Q: What does DD-PBE0 give for β-GaS (P63/mmc) (+3% uniaxial strain along [11-20], other dimensions held)?
A: The calculated bandgap is 2.41 eV.
As measured, unstrained GaS (P63/mmc) has a band gap of 2.5 eV.

Q: What does HSE06 give for HfZrO4 (Pmn21)?
A: The calculated bandgap is 4.62 eV.

Q: What does PBEsol give for HfMoN (P4/nmm)?
A: The calculated bandgap is 0.00 eV.

Task: estimate the HSE06 result for α-PbO2-type germanium dioxide (Pbcn) ((001)-plane biaxial strain: +1.5%, cell clamped out of plane).
Answer: calculated bandgap 3.61 eV
Experimentally, unstrained GeO2 (rutile, P42/mnm) has a band gap of 4.68 eV (10 K, optical absorption).

Task: estimate the HSE12 result for lutetium(III) selenide (R3̄c).
Answer: calculated bandgap 3.19 eV

Q: What does evGW@r2SCAN give for BaGeAs2O8 (C2/m) (-3% biaxial strain in the (001) plane, other dimensions held)?
A: The calculated bandgap is 6.98 eV.

Q: What does vdW-DF2 give for La₃YAl₄S₁₂ (Pm)?
A: The calculated bandgap is 2.24 eV.

Q: What does HSE06 give for Zn₄TaNbN₆ (Cm)?
A: The calculated bandgap is 3.40 eV.